First-principles data

## cubic BAs (F-43m)
GGA-PBE results
elastic tensor component C33: 267 GPa
elastic tensor component C44: 145 GPa
elastic tensor component C66: 145 GPa
expt.: C44 = 173 GPa (single crystal, 295 K, picosecond interferometry)

## Ba3Se9Ta2 (P2_1/c)
HSE results
calculated E_gap: 1.9 eV
expt.: band gap = 1.6 eV (monoclinic Ba3TM2Se9 type, powder, 298 K, UV-vis diffuse reflectance)

## rutile F2Mn (P4_2/mnm)
revPBE results
remark: of the electrons alone, at long wavelengths
RI: 1.65
birefringence δ: 0.00624
expt.: refractive index = 1.476 (rutile, single crystal), size of the birefringence = 0.029 (at 632 nm)

## chalcopyrite AgGaSe2
r2SCAN+D3 results
cell volume per atom: 24 Å^3/atom
expt.: volume = 24.42 Å³/atom (diffraction)

## cristobalite-like BO4P
GGA-PBEsol results
calculated minimum direct energy gap: 7.53 eV

## CsCl-type RuZr
PBE0 results
enthalpy of formation: -0.9 eV per atom
expt.: formation enthalpy = -137 kJ/mol (calorimetry)

## Ba6Al4(B6O13)(B6O14)(BO3)2 (P-1), on the r2SCAN structure
G₀W₀@r2SCAN, plus r2SCAN's shift by spin-orbit coupling results
calculated minimum direct energy gap: 7.58 eV

## CuLaOTe (P4/nmm)
HSEsol results
cell volume per atom: 20 Å^3/atom

## D024 HfPd3
r2SCAN+D4 results
cell volume per atom: 16 Å^3/atom
expt.: volume = 15.57 Å³/atom (diffraction)

## ceria (CeO2) (Fm-3m)
revPBE results
remark: without LO-TO splitting
highest optical phonon frequency at Γ: 408 1/cm
expt.: highest zone-centre phonon = 464 cm⁻¹ (cubic fluorite, ceramic, 300 K, Raman scattering)

## half-Heusler FeNbSb
revPBE results
cell parameter a: 5.984 Å
expt.: a = 5.95 Å (half-Heusler)

## cubic Y2O3 (Ia-3)
LDA results
calculated E_gap: 4.2 eV
expt.: optical gap = 5.61 eV (polycrystal, Tauc analysis of the UV absorption edge)

## Au2Ti (I4/mmm)
HSE06, corrected for spin-orbit coupling results
enthalpy of formation: -0.5 eV per atom

## tenorite (CuO)
revPBE results
spin magnetic moment μ_S on the copper atom: 0.00 Bohr magnetons
expt.: ordered moment = 0.68 μB (monoclinic tenorite, AF1 collinear AFM phase, for Cu, neutron diffraction)

## Ruddlesden-Popper Ba3S7Zr2 (P4_2/mnm), based on the r²SCAN-rVV10 crystal structure
LC-ωPBE results
calculated minimum direct energy gap: 6.25 eV
expt.: band gap = 1.28 eV (single crystal, 295 K, photoluminescence peak)

## millerite (NiS)
HSE06+D3 results
remark: D3 may have made this false
net magnetization: 0.0 Bohr magnetons per atom

## Co2SiTi (Fm-3m)
r²SCAN results
cohesive energy per atom: 5.39 eV per atom

## magnesite (MgCO3) (R-3c)
rVV10 results
cell parameter a: 4.678 Å
length of lattice vector c: 15.044 Å
expt.: a = 4.62, c = 14.99 Å (magnesite)

## MnO4W (P2/c)
GGA-PBEsol results
calculated E_gap: 1.1 eV

## K2O4W (C2/m)
revPBE results
cell volume per atom: 21 Å^3/atom
expt.: volume = 18.36 Å³/atom (diffraction)

## Ni3(BO3)2 (Pnnm)
BLYP results
remark: of the electrons alone, at long wavelengths
RI: 2.50
birefringence δ: 0.141

## ferberite (FeO4W)
r²SCAN results
cell volume per atom: 11 Å^3/atom
expt.: volume = 11.66 Å³/atom (diffraction)

## CHf2Sn MAX phase (P6_3/mmc)
BLYP results
elastic tensor component C33: 225 GPa
elastic tensor component C44: 75.8 GPa
elastic tensor component C66: 75.6 GPa

## beta-FeSi2
GGA-PBEsol results
longitudinal sound speed: 8.61 km/s
transverse sound velocity: 5.19 km/s
Debye temperature: 742 K
expt.: Debye temperature = 630 K (0 K, calorimetric, heat capacity)